Calculated properties

- trigonal ordered Ga0.75Al0.25N (11-20) surface (space group P3m1), 8.0 Å film: MACE-MPA-0 (machine-learned potential) surface energy σ 1.7 J/m²
- In2GaPAs2 (space group Imm2), neutral As vacancy (next to 2 Ga and 2 In), 30-atom cell: r²SCAN+D3(BJ) (remark: doubtful: the moment doesn't fit the electron count, so bands are partly filled on this k-mesh) net spin magnetic moment per cell 0.897 μB, highest spin magnetic moment among all atomic sites 0.064 μB
- HfZrN2 (space group P-6m2): DFT (LDA) near-Fermi-level density of states (DOS, window half-width ≈ 0.2 eV) 0.256 states/eV per atom, average Fermi velocity 6.397 10⁵ m/s, VRH shear modulus G 176.3 GPa, Hill-averaged Young's modulus 439.8 GPa, elastic tensor component C11 553.7 GPa, elastic tensor component C12 160.4 GPa
- beta-quartz-type BeF2 (10-11) surface, 6.6 Å film: PBE+D3(BJ) (remark: doubtful: it includes the strain energy of another functional's geometry) surface energy σ 0.6 J/m²
- trigonal Ga5AlAs6 (space group P3m1), Ge dopant on a Ga site (Ge_Ga) (site 1 of 5), 1 in 15: DFT-PBE lattice constant a 4.084 Å, c lattice constant 20.03 Å, average distance from the impurity site to the 4 nearest atoms 2.533 Å, relative variation of the volume per atom 0.953 %
- SnSi2Ge3 (space group P3m1), (11-20) surface, 4.0 Å film, hydrogen-capped: DFT-PBE electron affinity χ 3.0 eV
- tetragonal YOCl (100) surface (space group P4/nmm), 3.9 Å film: DFT-PBEsol E_vac − E_VBM 7.1 eV
- ScSbTe3 (space group P2/m), sheet, 2 layers: PBE+D3(BJ) electron affinity χ 4.8 eV
- trigonal ordered Sc0.5Al0.5N (11-20) surface (space group P3m1), 5.0 Å film: DFT (LDA) E_vac − E_VBM 4.6 eV
- L10 NiFe (110) surface (space group P4/mmm), 8.8 Å film: RPBE vacuum work function 4.0 eV
- tetragonal TiCoCuAl (110) surface (space group P4mm), 4.0 Å film: RPBE near-Fermi-level density of states (DOS, window half-width ≈ 0.2 eV) 0.888 states/eV per atom
- pyrite-type PtSb2 (space group Pa-3): DFT-r2SCAN near-Fermi-level density of states (DOS, window half-width ≈ 0.4 eV) 0.138 states/eV per atom
- tetragonal ordered PbTe0.5Se0.5 (space group P4/mmm): DFT-HSE06 (remark: doubtful: it includes the strain energy of another functional's geometry) enthalpy of mixing ΔH_mix from the Fm-3m end members PbTe and PbSe 32.78 meV per atom
- B2 CoAl (space group Pm-3m), Ni substituting for Co, 6.25% Ni: DFT-PBE (remark: doubtful) near-Fermi-level density of states (DOS, window half-width ≈ 0.4 eV) 0.475 states/eV per atom
- cubic K3Sb, neutral Sb vacancy (V_Sb), 32-atom cell, K-rich: DFT-PBEsol (remark: doubtful) energy of formation 1.4 eV
- anatase HfO2 (space group I41/amd), (001) surface, 13.1 Å film: DFT-PBEsol surface energy σ 1.4 J/m²
- rocksalt TaC (space group Fm-3m): DFT-PBE lattice constant a 4.479 Å, density ρ 14.27 g/cc, mean distance to the closest neighbouring atom 2.239 Å, mean separation ⟨d⟩ between carbon and its 6 closest neighbors 2.239 Å [measured: a = 4.455 Å (cubic), density = 14.5 g/cm³ (NaCl type, X-ray density)]
- orthorhombic NiPdGe2 (space group Pmn21): PET-OMat-S (machine-learned potential) lowest ω_opt(Γ) (< 0 if imaginary) 82.77 cm^-1
- α-LiFeO2-type LiInO2, Sn dopant on an In site (Sn_In), 1 in 8: DFT-r2SCAN theoretical largest E_g near the Fermi energy 1.930 eV, theoretical electronic gap between occupied and empty levels 0.000 eV [measured: LiInO2 (I41/amd): optical gap = 4.0 eV (from a Tauc plot, at an unstated temperature, by diffuse reflectance, on a powder)]
- orthorhombic MgZnSiO4 (space group Imma): DFT-r2SCAN lattice constant a 5.618 Å, b 5.757 Å, c lattice constant 8.474 Å
- CdI2, Ga dopant on a Cd site (Ga_Cd) in a sheet, 1 in 12: DFT-PBE lattice constant a 4.321 Å, distance between the outermost atomic planes 3.454 Å, average distance from the impurity site to the 6 nearest atoms 3.022 Å, change in the in-plane area per atom -0.264 %
- tetragonal IrO2 (space group P42/mnm), neutral O vacancy (V_O), 24-atom cell: DFT-PBE mean radial shift ⟨Δr⟩ of the defect's first neighbours (negative if inward) -0.127 Å, largest atomic shift in the host crystal 0.198 Å
- trigonal InAl2AsSb2 (space group P3m1): SevenNet-0 (machine-learned potential) formation energy per atom -0.2 eV atom⁻¹
- orthorhombic Cd3SSeTe (010) surface (space group Imm2), 8.9 Å film: DFT-PBEsol (remark: doubtful: it includes the strain energy of another functional's geometry) surface energy σ 0.3 J/m²